Calculated properties

- Au₄Ca₂Ga₃Mg [P4̄m2, tetragonal], neutral gold monovacancy (site 3 of 3), 30 atoms per supercell: DFT-PBEsol density of states within about 0.4 eV of the Fermi level 0.446 states/eV per atom
- ordered In₀.₆Ga₀.₄Te [C2/m, monoclinic]: DFT-PBEsol formation energy -0.26 eV per atom
- Ge₃Si₂Sn [P6₃mc, hexagonal], neutral germanium monovacancy (next to 4 Si), 36-atom cell, chemical potentials of the pure elements: TPSS (remark: doubtful: it includes the strain energy of another functional's geometry) formation energy 2.11 eV
- La₂Pd₃Zn₆(101̄0) surface [P6̄2m, hexagonal], 6.6 Å thick film: DFT-r2SCAN surface energy 1.15 J/m²
- TaMoS4 [Pmma], sheet, 1 layer: vdW-DF-cx density of states within about 0.2 eV of the Fermi level 0.459 states/eV per atom
- Co₂Fe₂Ni₂Pd [Pm, monoclinic]: DFT-r2SCAN net magnetic moment 1.58 μB per atom
- AlAsInSb(112̄0) surface [R3m, rhombohedral], 8.6 Å thick film: DFT (LDA) theoretical band gap 0.93 eV
- Ag₃Pt(311) surface [Pm3̄m, cubic], 4.8 Å thick film: DFT-r2SCAN mean distance to the nearest neighbour 2.707 Å, distance between the film's outermost nuclei 3.841 Å, shortest distance between two atoms 2.530 Å
- TaZn₄Zr₅(110) surface [P4/mmm, tetragonal], 9.4 Å thick film: BEEF-vdW work function 4.11 eV
- Cl₆LaRb₃(010) surface [C2/m, monoclinic], 16.0 Å thick film: DFT-HSE06 theoretical smallest direct gap 6.058 eV
- Al₂BIn₂P₅ [Cm, monoclinic]: DFT-HSE06 mean distance from P to its nearest neighbour 2.172 Å
- NNp₂Sb(112̄0) surface [R3̄m, rhombohedral], 8.3 Å thick film: DFT-PBEsol net magnetic moment 1.99 μB per atom
- Ge₂Mg₄PdPt(112̄0) surface [P6̄m2, hexagonal], 6.6 Å thick film: DFT-PBEsol theoretical band gap 0.00 eV
- beta-Ga₂Se₃ [Cc, monoclinic], nickel at the gallium position (site 2 of 2), sublattice concentration 1/12: DFT-r2SCAN net spin moment of the cell 3 μB, largest spin moment on one atom 1.424 μB
- Pd6CuAs [I4/mmm]: PET-MAD-S 1.6 (machine-learned potential) shear modulus (Hill average) 44.42 GPa, Young's modulus (Hill average) 122.0 GPa, elastic constant C11 216.7 GPa, elastic constant C12 108.7 GPa, elastic constant C13 151.4 GPa, elastic constant C33 191.7 GPa
- PbSnO3 [R3c]: DFT-HSE06 theoretical band gap 2.84 eV [experiment: PbSnO3 (Fd-3m): band gap = 2.8 eV (powder, UV-vis diffuse reflectance)]